Simulation summary

PBE0 gives Ba4CaCrSi8B4O28 (space group Fmm2) a volume of 13 A^3/atom. r²SCAN gives BaB2Se6 (space group Cmce) a volume of 26 A^3/atom. Experimentally, it has a volume of 24.85 Å³/atom (diffraction). r2SCAN+rVV10 predicts that Y5Al2Sn (space group I4/mcm) has a volume of 27 A^3/atom. HSE06 predicts that SrSnP2O8 (space group C2/c) has a volume of 14 A^3/atom. When it is measured, the volume is 13.23 Å³/atom (293 K, diffraction). r2SCAN0 predicts that the barium strontium scandium oxide Ba24Sr11ScO36 (space group Pmm2) has a volume of 19 A^3/atom. SCAN predicts that scandium oxide (space group R-3c) has a volume of 12 A^3/atom. When Sc2O3 (Ia-3) is measured, the volume is 11.92 Å³/atom (diffraction). r2SCAN+rVV10 gives the lithium bismuth bromide Li3BiBr6 (space group C2/m) a volume of 26 A^3/atom. r2SCAN+rVV10 predicts that potassium tetrathionate (space group Cc) has a volume of 18 A^3/atom. In the lab, it shows a volume of 18.19 Å³/atom (diffraction). PBE0 predicts that the magnesium scandium chromium oxide Mg8Sc15CrO32 (space group R-3m) has a volume of 12 A^3/atom. r²SCAN predicts that the Mg-Cu-Au compound Mg3CuAu4 (space group P4/mmm) has a volume of 17 A^3/atom. r2SCAN+rVV10 gives the sodium zinc arsenide NaZnAs (space group P4/nmm) a volume of 20 A^3/atom. r²SCAN gives Cu2GeTeS2 (space group Cc) a volume of 21 A^3/atom. r²SCAN predicts that Tl2NpF6 (space group C2/c) has a volume of 17 A^3/atom. r2SCAN+rVV10 gives the lithium rhenium bromide Li2ReBr6 (space group R-3) a volume of 25 A^3/atom. r²SCAN predicts that the potassium barium bismuth oxide KBa2Bi3O9 (space group P-3m1) has a volume of 16 A^3/atom. r2SCAN+rVV10 gives Sc11Mg9Ni4 (space group Cmmm) a volume of 20 A^3/atom. r2SCAN+D4 predicts that the tantalum sulfide Ta3S2 (space group I4/mmm) (spin-unpolarized) has a volume of 18 A^3/atom. Measurements on Ta3S2 (Aem2) find a volume of 18.05 Å³/atom (diffraction). r²SCAN predicts that the gallium aluminum nitride GaAl3N4 (space group Pm) has a volume of 11 A^3/atom. r2SCANh gives Ta11Ca8PO38 (space group P2) a volume of 13 A^3/atom. r²SCAN predicts that Nb3Sn (space group P42/n) has a volume of 20 A^3/atom. As measured, Nb3Sn (Pm-3n) has a volume of 18.33 Å³/atom (diffraction). r²SCAN predicts that KNdS2O8 (space group C2/m) has a volume of 14 A^3/atom. When KNdS2O8 (P-1) is measured, the volume is 13.70 Å³/atom (diffraction). r²SCAN predicts that the Sc-Al compound Sc5Al (space group Cmmm) has a volume of 23 A^3/atom. r2SCAN+rVV10 predicts that SrGe2 (space group P-3m1) has a volume of 25 A^3/atom. Measurements on SrGe2 (P-3m1) find a volume of 25.11 Å³/atom (diffraction). HSE06 gives Cd4Te4O14 (space group P-1) a volume of 14 A^3/atom. Experiment gives it a volume of 13.46 Å³/atom (diffraction). r²SCAN predicts that the scandium indium sulfide ScIn3S6 (space group R3) has a volume of 22 A^3/atom. r2SCAN+U gives SnMn16Si15O48 (space group P1) a volume of 12 A^3/atom. r²SCAN predicts that the chromium titanium nitride CrTi15N8 (space group Imm2) has a volume of 12 A^3/atom. r²SCAN predicts that Zn4CdTeSe4 (space group Imm2) has a volume of 25 A^3/atom. r²SCAN gives CdZn2 (space group Fm-3m) a volume of 20 A^3/atom. PBEsol gives the Sc-Mg-Cu compound Sc4Mg3Cu (space group P4/mmm) a volume of 21 A^3/atom. r2SCAN+rVV10 gives the calcium tin telluride CaSn4Te5 (space group R-3m) a volume of 32 A^3/atom. r²SCAN predicts that the hafnium chromium germanide HfCrGe (space group P-62m) has a volume of 16 A^3/atom.